DFT results

- monoclinic Co2Ni3Zn4Se9 (C2): r2SCAN volume 21.5 Å³/atom
- tetragonal ZnMgGe2P4 (I-4): HSEsol volume 20.6 Å³/atom
- hexagonal InSc3 (P6_3/mmc): r2SCAN volume 23.1 Å³/atom; vs experimental value: volume 23.13 Å³/atom (diffraction)
- MnVSiO5 (Cc): r2SCAN+U volume 11.5 Å³/atom
- tetragonal CoI6 (I4_1/a): r2SCAN+U volume 112.5 Å³/atom
- cubic Pt4TmK (F-43m): r2SCAN volume 18.7 Å³/atom
- tetragonal LaOF (P4/nmm): r2SCAN volume 14.2 Å³/atom; vs experimental value: volume 16.32 Å³/atom (diffraction)
- LuZn4 (I4/mmm): r2SCAN volume 17.1 Å³/atom
- triclinic Ti3Pb2Rb4O7 (P-1): r2SCAN+rVV10 volume 22.1 Å³/atom
- trigonal Al2MgSe4 (P3m1): r2SCAN volume 23.3 Å³/atom
- tetragonal MnCuF4 (I4/mcm): HSE06 volume 11.4 Å³/atom
- tetragonal TiBi2O4Cl2 (I4/mmm): HSE06+D3 volume 16.3 Å³/atom
- orthorhombic ZrGeTe3 (Pnma): r2SCAN+D4 volume 32.3 Å³/atom
- monoclinic K2NH5 (Cm): PBE volume 15.9 Å³/atom
- orthorhombic SnAc2O2S3 (Pnma): r2SCAN volume 22.4 Å³/atom
- tetragonal BeNaAsO4 (I-4): r2SCAN volume 12.0 Å³/atom
- hexagonal NiTiAs (P-62m): r2SCAN+rVV10 volume 13.6 Å³/atom
- monoclinic FeO2H2Cl (C2/m): r2SCAN+rVV10 volume 12.0 Å³/atom
- monoclinic PbCuO4H4 (Pc): r2SCAN+rVV10 volume 10.3 Å³/atom
- tetragonal PtRu2U (P4/mmm): r2SCAN volume 16.1 Å³/atom
- monoclinic VCa2Br2Cl4 (C2/m): PBE volume 32.4 Å³/atom
- tetragonal K2LaNbO6 (P-42_1m): r2SCAN volume 16.2 Å³/atom
- tetragonal TlHg3Ba (I-4m2): r2SCAN volume 30.0 Å³/atom
- tetragonal MnBeF4 (I-42m): r2SCAN+U volume 10.4 Å³/atom